Computed values

According to PET-MAD-S 1.6 (machine-learned potential), tetragonal BaTiO3 [P4mm] has an average volume per atom of 12.9 A^3/atom. Experimentally, BaTiO3 (P4mm) has a volume of 12.85 Å³/atom (diffraction).
According to MACE-MPA-0 (machine-learned potential), monoclinic ordered In0.5Al0.5Sb [Cm] (uniaxially strained by +1% along [010]) has an average volume per atom of 26.3 A^3/atom.
At the PET-MAD-S 1.6 (machine-learned potential) level, monoclinic Si6Ge3CSn2 [Cm] (biaxial ε∥ = -1.5%, (001) plane) shows an average volume per atom of 20.6 A^3/atom.
According to GGA-PBE, Ag [Fm-3m] has an average volume per atom of 17.8 A^3/atom. In the lab, it shows a volume of 17.05 Å³/atom (293 K, diffraction).
According to r²SCAN, monoclinic YSc4N5 [C2/m] (biaxial ε∥ = +2%, (001) plane) has an average volume per atom of 12.5 A^3/atom.
At the PET-OMat-S (machine-learned potential) level, monoclinic W2As3 [C2/m] (uniaxially strained by +0.8% along [100]) shows an average volume per atom of 17.8 A^3/atom.
According to GGA-PBEsol, monoclinic Fe3CoMn3 [Cm] (biaxial ε∥ = -1%, (100) plane) (remark: doubtful) has an average volume per atom of 9.9 A^3/atom.
According to PBE+D3(BJ), GaSb (uniaxially strained by +1% along [001]) has an average volume per atom of 29.5 A^3/atom.